crystal  symmetry  system  functional  remark  result  experimental value
FeNi  Pm-3m  -  MS-B86bl  -  net magnetic moment μ 1.82 μ_B/atom  Fe0.5Ni0.5 (alloy, Fm-3m): saturation moment per atom 1.65 μB (magnetisation)
TiCdSi2O7  C2  -  M08-SO  -  calculated band-gap energy 8.03 eV  -
Bi2WO6 (bismuth tungstate)  Aea2  +2% biaxial strain in (100), no Poisson relaxation  HSE06  doubtful  directionally averaged hole effective mass (harmonic mean) 2.874 mₑ  -
epsilon1-copper germanide  Pmmn  +0.8% [010] uniaxial strain  PBEsol  -  calculated band-gap energy 0.00 eV  -
NiCoTi2Si4  Pm  -  HSE06  -  formation energy from the elements -0.54 eV/atom  -
SnHg2SiAs4  C2  -  PET-OMAD-S (machine-learned potential)  -  V/N 25.9 A^3/atom  -
Al2Ag5  I4/mmm  -  PET-OMat-S (machine-learned potential)  -  formation energy from the elements -0.06 eV/atom  -
Al6N3As2Sb  Cm  -  PBEsol  doubtful  near-Fermi-level density of states (DOS, window half-width ≈ 0.4 eV) 0.133 states/eV per atom  -
Ni2PtCo3  P3m1  -  PBEsol  -  V/N 11.5 A^3/atom  -
Pd5CoSi3  I-4m2  -  PBEsol  without LO-TO splitting  highest phonon wavenumber at q = 0 (without LO–TO splitting) 385 cm⁻¹  -
C14H14N4O6  P-1  -1.2% [010] uniaxial strain  HSE06+D3  -  maximum distance from O to its first-shell neighbors 1.267 Å; avg. transverse strain ε_T 0.528 %  -
Bi2NiRuTi2  I-42d  -  SevenNet-0 (machine-learned potential)  -  C44 10.95 GPa; ν_VRH 0.432; longitudinal wave velocity of the polycrystalline aggregate 3.608 km/s; transverse sound velocity v_t of the polycrystalline aggregate 1.250 km/s; θ_D from elastic constants 156.5 K  -
BaCo2Ge  P63/mmc  -  SevenNet-l3i5 (machine-learned potential)  -  C44 11.92 GPa; ν_VRH 0.328  -
Cu3AgCd2Si2Te8  C2  -  PBEsol  -  formation energy from the elements -0.10 eV/atom  -
Bi2SnCaO8  Immm  -  PBEsol  -  energy relative to the ordered Cmmm structure 44.63 meV per atom  -
Na2HCl  P4/mmm  -  PET-OMAD-S (machine-learned potential)  -  formation energy from the elements -0.96 eV/atom  -
CoZrSi  Pnma  (100)-plane biaxial strain: -1.5%  r²SCAN  -  V/N 14.3 A^3/atom  -
As4Se2S3  C2/c  -  PBEsol+D3  doubtful: it includes the strain energy of another functional's geometry  formation energy from the elements -0.04 eV/atom  -
K2LaNb5O15  P4/mbm  -2.4% biaxial strain in the (001) plane  PBEsol  -  V/N 12.9 A^3/atom  -
NiHf2Si2  C2/m  (001)-plane biaxial strain: -1.2%  HSE12s  -  calculated band-gap energy 0.00 eV  -
Fe5Co4Ni  P4/mmm  -  r²SCAN  doubtful: it includes the strain energy of another functional's geometry  formation energy from the elements -0.16 eV/atom  -
ZrScN2  P4/mmm  -  SCAN  -  near-Fermi-level density of states (DOS, window half-width ≈ 0.2 eV) 0.215 states/eV per atom; mean Fermi speed 8.936 10⁵ m/s  -
Ba2PbS3  P-3m1  -  MN15-L  doubtful  directionally averaged hole effective mass (harmonic mean) 1.118 mₑ  -
La2Ni2In  P4/mbm  +2.4% biaxial strain in the (100) plane  PBEsol  -  V/N 22.0 A^3/atom  -